| formula | space group | system | measured | theory | volume [Å³/atom] |
|---|---|---|---|---|---|
| Cu | - | at 1.5 GPa | Cu (Fm-3m) at ambient pressure: volume 11.58 Å³/atom (diffraction) | MEAM (force field) | 11.7 |
| cubic Co2P | Fm-3m | - | Co2P (Pnma): volume 10.92 Å³/atom (diffraction) | PBEsol | 11.0 |
| CrB-type NiB | - | - | volume 8.02 Å³/atom (diffraction) | LDA | 7.7 |
| trigonal W2Ti | P-3m1 | - | - | r²SCAN | 15.9 |
| W3Ag | Pm-3m | - | - | PET-OMat-S (machine-learned potential) | 16.2 |
| rhombohedral TaWC | R3m | - | - | PBEsol | 12.9 |
| trigonal Rb2CsCl3 | P-3m1 | - | - | PET-OMAD-S (machine-learned potential) | 30.9 |
| cubic Sn4Ni4TiZr3 | P-43m | - | - | PBEsol | 18.2 |
| α-BeSO4 | - | - | volume 11.59 Å³/atom (diffraction) | SevenNet-l3i5 (machine-learned potential) | 12.4 |
| In3AlN4 | P3m1 | - | - | PET-MAD-S 1.6 (machine-learned potential) | 14.2 |
| face-centered cubic Li | - | +3.6% biaxial strain in the (110) plane | unstrained Li (Fm-3m): volume 21.35 Å³/atom (diffraction) | LDA | 19.6 |
| rhombohedral CdCN2 | R-3m | - | volume 13.10 Å³/atom (diffraction) | PET-OMAD-S (machine-learned potential) | 13.1 |
| rocksalt CaS | - | - | volume 23.03 Å³/atom (diffraction) | LDA | 21.6 |
| zincblende AlP | - | +0.5% biaxial strain in the (001) plane | - | PET-OMat-S (machine-learned potential) | 21.0 |
| fcc Ca | - | - | volume 43.93 Å³/atom (298 K, diffraction) | PBEsol | 40.6 |
| 3C-SiC | F-43m | +1% biaxial strain in the (001) plane | unstrained SiC (F-43m): volume 10.35 Å³/atom (diffraction) | Tersoff (force field) | 10.5 |